DFT results

Sn2MgCaO6 in R3, rhombohedral / r2SCAN+D3(BJ) / heat of formation -2.45 eV/atom
ScLuSe2O6F2 in Pm, monoclinic / HSE06+BSE (remark: doubtful) / exciton binding energy (lowest direct state) 1.208 eV / photon energy of the first optically allowed exciton resonance 4.242 eV / n_BSE(589 nm) 1.890
disilicon dinitride oxide in Cmc21, orthorhombic, sheared by +2.25% between the [001] and [100] axes / r2SCAN (remark: without LO-TO splitting) / highest phonon wavenumber at q = 0 (without LO–TO splitting) 1081 cm⁻¹
GaAlN2 in P4/nmm / DD-PBE0 / calculated Eg (direct) 3.609 eV
yttrium dialuminide in P6/mmm, hexagonal / PBEsol / lowest optical phonon frequency at Γ (imaginary shown as negative) 153.1 cm⁻¹
AuPtY2 in Amm2, orthorhombic / PBEsol / electron-phonon resistivity at 300 K 19.1 micro-ohm cm
Ba6Se3Te2S in C2/m / HSE06 / calculated VBM–CBM gap 2.55 eV
HZO in I-4m2, tetragonal, at 7.5 GPa / r2SCAN / cell length a 3.962 Å / c-axis lattice parameter 10.39 Å / crystallographic density Dx 6.795 g/cm3 / mean nearest-neighbor separation 2.039 Å / shortest bond length from Hf to its first coordination sphere 2.034 Å / volume change -3.606 %
Bi2Sr2O7 in Imma, orthorhombic, biaxially strained by -0.5% in the (010) plane / HSE06 (remark: without LO-TO splitting) / highest phonon wavenumber at q = 0 (without LO–TO splitting) 721 cm⁻¹
Al3AsSb2 in I-4m2, tetragonal / PBEsol / C13 44.42 GPa / C33 86.27 GPa / C44 39.73 GPa / Hill-averaged Poisson ratio 0.274 / empirically predicted hardness HV 4.735 GPa / longitudinal wave velocity of the polycrystalline aggregate 4.966 km/s
Ba2SiGeO6 in P21, monoclinic / vdW-DF2 / hole conductivity effective mass (directional harmonic mean) 5.402 m₀
TiLa2MgO6 in C2/m, monoclinic / r2SCAN / cell length a 9.626 Å / unit-cell parameter b 5.537 Å / c-axis lattice parameter 5.593 Å / crystallographic density Dx 6.093 g/cm3 / mean nearest-neighbor separation 2.049 Å / β (conventional cell) 125.4 °
CdAg2GeS4 in I-42m, tetragonal, under uniaxial strain of +1% in the [100] direction / PET-OMat-S (machine-learned potential) / strain energy per atom 0.213 meV atom⁻¹ / σ_uniaxial (tensile > 0) 0.286 GPa
AlGaSe3 in R3c, rhombohedral / HSE06 / calculated Eg (direct) 1.100 eV
BiZnTi in I4/mmm, tetragonal / r2SCAN / cell length a 4.209 Å / c-axis lattice parameter 13.82 Å / crystallographic density Dx 8.745 g/cm3 / mean nearest-neighbor separation 2.836 Å
AlCu in P6/mmm, hexagonal / optB86b-vdW / volume 15.1 Å^3/atom [experiment: AlCu (C2/m): volume = 14.03 Å³/atom (diffraction)]